First-principles data

InGaAlP3 (space group Cm), at 2 GPa by r2SCAN => computed smallest valence-to-conduction band gap at the same k-point 2.018 eV
HfZrGeTiO8 (space group I-4), constrained to the HfZrGeSiO8 lattice by PBE => computed smallest valence-to-conduction band gap at the same k-point 3.566 eV
rutile titanium dioxide (space group P42/mnm), +4.5% strain along the [110] axis, no transverse cell relaxation by HSE06 => computed smallest valence-to-conduction band gap at the same k-point 3.317 eV [experimental value: unstrained TiO2 (rutile, P42/mnm): smallest direct gap = 3.2 eV]
defect chalcopyrite mercury thiogallate (space group I-4), biaxial ε_∥ = +1.5%, (001) plane by PBE => computed smallest valence-to-conduction band gap at the same k-point 1.741 eV [experimental value: unstrained HgGa2S4 (I-4): smallest direct gap = 2.85 eV (single crystal, 300 K, approximate, onset of direct transitions, Schottky barrier photosensitivity spectrum)]
SrTiO3 (strontium titanate) (space group P4mm), constrained to the BaTiO3 lattice by GLLB-SC => computed smallest valence-to-conduction band gap at the same k-point 4.453 eV [experimental value: unstrained SrTiO3 (cubic perovskite, Pm-3m): smallest direct gap = 3.75 eV]
β-Cu2HgI4 (space group I-42m), -1.2% biaxial strain in the (100) plane by r2SCAN => computed smallest valence-to-conduction band gap at the same k-point 0.887 eV [experimental value: Cu2HgI4 (I-42m): band gap = 1.96 eV (film, optical measurement)]
strontium calcium hafnium oxide SrCaHf2O6 (space group Cmmm) by PBE+U => computed smallest valence-to-conduction band gap at the same k-point 3.718 eV
TiCl4 (space group P2/c) by PBEsol => computed smallest valence-to-conduction band gap at the same k-point 2.397 eV